{"formula": "Fe3CoGe4", "sg": "R3", "xc": "r²SCAN", "theoretical energy gap [eV]": 0.00}
{"formula": "CaHf3N4", "sg": "Pm-3m, cubic", "xc": "r²SCAN", "majority-minus-minority spin polarisation of the current [%]": 0.00, "ωp,min over all directions [eV]": 6.56, "max. eigenvalue of the ωp tensor [eV]": 6.56, "product of bulk resistivity and electron mean free path [10⁻¹⁶ Ω m²]": 12.2, "best-axis ρλ product [10⁻¹⁶ Ω m²]": 12.2, "resistivity scaling figure of merit ρ0 × λ (worst axis) [10⁻¹⁶ Ω m²]": 12.2}
{"formula": "MgAl2SiF12", "sg": "R-3", "xc": "DD-RSH-CAM", "theoretical energy gap [eV]": 14.23}
{"formula": "MgHgZnP2", "sg": "I41/acd, tetragonal", "xc": "HSE", "theoretical direct band gap [eV]": 1.20}
{"formula": "SrGe8O2", "sg": "P-3m1", "xc": "HSE", "theoretical energy gap [eV]": 0.78}
{"formula": "Sr4Bi3SbO12", "sg": "P-1", "xc": "r²SCAN", "magnetization M [Bohr magnetons per atom]": 0.00}
{"formula": "KCaCu2Sb2", "sg": "P-3m1, trigonal", "case": "pair: Ca K", "xc": "PET-MAD, in a cluster expansion on structures that the potential relaxed and DFT didn't", "remark": "for two elements that lie mostly apart", "order–disorder temperature TOD from a cluster expansion (CE) of ML-potential energies [K]": 2100, "temperature of complete disorder from a cluster expansion fitted to a machine-learned potential [K]": 2210}
{"formula": "Ba3Al8SnTe16", "sg": "C2, monoclinic", "xc": "r²SCAN", "bulk modulus K [GPa]": 21}
{"formula": "La3Ti2Ge4N11", "sg": "Pba2, orthorhombic", "xc": "r²SCAN", "density [g/cm3]": 5.45, "atomisation energy per atom [eV per atom]": 5.48}
{"formula": "Cs2VSe3", "sg": "Cmcm, orthorhombic", "case": "temperature: 300", "xc": "Boltzmann equation in r2SCAN", "remark": "without scattering by spins", "average κL (r2SCAN, 300 K) [W/m·K]": 0.59, "κ_lat along the lowest-conductivity axis (T = 300 K, BTE, r²SCAN) [W/m·K]": 0.33, "ratio of κL in the most conductive direction to that in the least conductive at 300 K (Boltzmann transport, r²SCAN)": 3.32}
{"formula": "HfVO4", "sg": "Pca21, orthorhombic", "xc": "r2SCAN+U", "remark": "the magnetic order is undecided", "maximum atomic magnetic moment μ_max [μ_B]": 0.78, "volume magnetization μ0M [T]": 0.18, "energy by which FM order is favored over the best competing order [meV per magnetic atom]": 0.0}
{"formula": "stranskiite (CuZn2(AsO4)2)", "xc": "r2SCAN+U", "density [g/cm3]": 5.03, "energy above the convex hull of competing phases [meV/atom]": -16, "measured": "density = 5.23 g/cm³ (stranskiite, single crystal, measured specific gravity)"}
{"formula": "La2BeO4", "sg": "Pnma", "xc": "HSEsol", "ΔHf [eV per atom]": -3.38}
{"formula": "LuSc2N2", "sg": "P-3m1, trigonal", "xc": "r2SCAN+D4", "density [g/cm3]": 6.57, "energy above the convex hull of competing phases [meV/atom]": 71, "total DOS at the Fermi energy [per eV per atom]": 0.30}
{"formula": "Li4CuZnSi2", "sg": "P-4m2, tetragonal", "case": "wavelength: 633, thickness: 10", "xc": "GGA-PBEsol", "lowest principal plasma energy [eV]": 5.37, "ratio of the two largest principal plasma energies (smaller/larger)": 1, "spectral width of the transparent region above the lowest plasmon frequency [eV]": 0.39, "633 nm reflectivity [%]": 24, "plasmonic quality factor −ε1/ε2 at 633 nm": 0.00, "lightness index L*": 67}
{"formula": "Cu2Ga2Se3S", "sg": "C2, monoclinic", "xc": "HSE", "theoretical energy gap [eV]": 1.55, "measured": "CuGaS0.5Se1.5 (alloy, I-42d): band gap = 1.87 eV (experimental value quoted from Samanta)"}